Lattice constant a: calculated and measured

NaTbS2 (R-3m)
- calculated, PBEsol: 3.953 Å
- lab: 3.989 Å (α-NaFeO2 type, X-ray diffraction)
- lab: 3.994 Å (powder, diffraction)

Na2ZnGe2Se6 (I4/mcm)
- calculated, PBE: 7.975 Å
- calculated, r2SCAN: 7.866 Å
- calculated, PBE0: 7.916 Å
- calculated, LDA: 7.566 Å
- calculated, PBEsol: 7.734 Å
- lab: 7.757 Å (293 K, diffraction)

cubic PbTiO3
- calculated, PBE: 3.967 Å
- calculated, LDA: 3.889 Å
- calculated, r2SCAN: 3.94 Å
- calculated, PBEsol: 3.92 Å
- lab: 3.964 Å (cubic perovskite, cubic phase)
- lab: 3.97 Å (cubic)
- lab: 3.961 Å (cubic perovskite)
- lab: 3.96 Å (cubic perovskite)

KMgAs (P4/nmm)
- calculated, r2SCAN: 4.546 Å
- calculated, PBEsol: 4.525 Å
- calculated, PBE: 4.577 Å
- lab: 4.546 Å

Yb2CdS4 thiospinel
- calculated, OFR2: 11.03 Å
- calculated, HSE06: 11.12 Å
- calculated, PBE0: 11.12 Å
- calculated, LDA: 10.88 Å
- calculated, PBE: 11.2 Å
- lab: 11.068 Å (spinel)

antiperovskite Sc3CSn
- calculated, r2SCAN: 4.53 Å
- calculated, PBE: 4.535 Å
- calculated, PBEsol: 4.484 Å
- lab: 4.516 Å (cubic antiperovskite)

MgB2SnO6 (R-3)
- calculated, PBEsol: 4.729 Å
- calculated, PBE: 4.766 Å
- calculated, r2SCAN: 4.717 Å
- lab: 4.707 Å (diffraction)

L21 ScNi2Sn
- calculated, PBEsol: 6.177 Å
- calculated, r2SCAN: 6.21 Å
- lab: 6.228 Å (diffraction)

Mn2Ga5 (P4/mbm)
- calculated, PBEsol: 8.651 Å
- calculated, r2SCAN: 8.8 Å
- lab: 8.803 Å (Mn2Hg5 type)
- lab: 8.859 Å (293 K, diffraction)
- lab: 8.8 Å (κ, Hg5Mn2 type)

Mg2NdNi9 (R-3m)
- calculated, PBE: 4.878 Å
- lab: 4.896 Å

2Ha-TaSe2
- calculated, r2SCAN+D3(BJ): 3.447 Å
- calculated, rVV10: 3.496 Å
- lab: 3.43 Å (2H)
- lab: 3.437 Å (2H)

L21 MnIr2Ga
- calculated, PBEsol: 6.008 Å
- calculated, r2SCAN: 6.045 Å
- lab: 6.05 Å (L21, 298 K)
- lab: 6.052 Å